Simulation summary

At the HSEsol level, layered LiCoO₂ (space group R3̄m) shows a ΔH_f of -1.78 eV per atom. As measured, LiCoO2 (R-3m) has a formation enthalpy of -678.1 kJ/mol (powder, 298 K, high-temperature oxide melt drop solution calorimetry).